Simulation summary

Within r2SCAN meta-GGA, Y2FeCo2 (Immm, no. 71) is found to have a volume of 18 Å³/atom.

Ni2Pd (Immm, no. 71) was studied in r2SCAN meta-GGA, where its volume equals 12 Å³/atom.

Within r2SCAN meta-GGA, TaMo2O6 (P42/mnm, no. 136) is found to have a volume of 12 Å³/atom.

Within r2SCAN meta-GGA, Mn2GeS4 (Pnma) is found to have a volume of 20 Å³/atom. In the lab, it shows a volume of 20.55 Å³/atom (diffraction).

InS (P3m1, no. 156) was studied in vdW-DF-cx, where its volume equals 30 Å³/atom. In experiments on InS (Pnnm), the volume is 23.29 Å³/atom (diffraction).

Ag6Si2O7 (P2/c, no. 13) was studied in r2SCAN meta-GGA, where its volume equals 13 Å³/atom. In experiments on it, the volume is 13.57 Å³/atom (diffraction).

Within r2SCAN meta-GGA, Hf2Ni (I4/mcm, no. 140) is found to have a volume of 18 Å³/atom. Experimentally, it has a volume of 17.95 Å³/atom (diffraction).

Within r2SCAN meta-GGA, LiLa2Ir4Ge3 (P-4m2, no. 115) is found to have a volume of 18 Å³/atom.

Within r2SCAN meta-GGA, Sc3GeN2 (P-3m1, no. 164) is found to have a volume of 14 Å³/atom.

Ba6Bi6O17 (Immm) was studied in r2SCAN meta-GGA, where its volume equals 17 Å³/atom.

Hf2(CN2)N2 (P-3m1) was studied in r²SCAN+rVV10, where its volume equals 12 Å³/atom.

Within r2SCAN meta-GGA, Ti8N7 (Fm-3m, no. 225) is found to have a volume of 10 Å³/atom.

Within DFT (PBEsol), Sc2O (I41/amd, no. 141) is found to have a volume of 15 Å³/atom.

Within r²SCAN+U, CuFeGaO4 (Imma, no. 74) is found to have a volume of 10 Å³/atom.

Within r2SCAN meta-GGA, Ba4PbBi3O12 (C2/m, no. 12) is found to have a volume of 16 Å³/atom.

Within HSE06 hybrid DFT, LuWO4 (P2/c, no. 13) is found to have a volume of 12 Å³/atom.